Computed values

Compound  Symmetry  System  Method  Remark  Result  experimental value
orthorhombic Rb2Tl2HgMn5Te8  P21212, No. 18  -  HSE  -  theoretical band gap with spin-orbit coupling 1.63 eV  -
NdTiTaO6  C2  -  r2SCANh  4f levels left out  theoretical band gap with spin-orbit coupling 4.81 eV  -
monoclinic Na2W2O7  C2, No. 5  -  r2SCANh  -  theoretical band gap with spin-orbit coupling 3.92 eV; energy above competing phases 30 meV/atom  -
rhombohedral CdGa12P12S  R3, No. 146  -  r2SCANh  -  theoretical band gap with spin-orbit coupling 2.36 eV; density 4.21 g/cm³; energy above competing phases 31 meV/atom  -
Ca4HfTi3Si4O20  P-1  -  PBE0  -  theoretical band gap with spin-orbit coupling 5.72 eV; energy above competing phases 4 meV/atom  -
monoclinic RbHf6(CN2)2F21  C2/m, No. 12  -  r2SCANh  -  theoretical band gap with spin-orbit coupling 4.81 eV; energy above competing phases 38 meV/atom  -
LaAc3Al4O12  Im-3m  -  HSE  -  theoretical band gap with spin-orbit coupling 5.26 eV; density 8.27 g/cm³; energy above competing phases 7 meV/atom  -
monoclinic ordered PbZr0.75Ti0.25O3  Cm, No. 8  -  HSE  -  theoretical band gap with spin-orbit coupling 3.77 eV; density 7.84 g/cm³  -
FeMoO3  R-3  -  r2SCAN+U  -  theoretical band gap with spin-orbit coupling 1.66 eV  -
triclinic La17Sc15O48  P-1, No. 2  -  HSE  -  theoretical band gap with spin-orbit coupling 5.74 eV  -
tetragonal ordered In0.4Al0.6As  I-4m2, No. 119  -  r2SCANh  -  theoretical band gap with spin-orbit coupling 1.79 eV; energy above competing phases 14 meV/atom  -
cubic CdTe2  Pa-3, No. 205  temperature: 600, carriers: holes, doping: 19  r2SCAN's bands with HSE06's correction to the gap (with spin-orbit coupling)  -  theoretical band gap with spin-orbit coupling 1.00 eV  CdTe2 (Pa-3): band gap = 1.08 eV (film, indirect gap)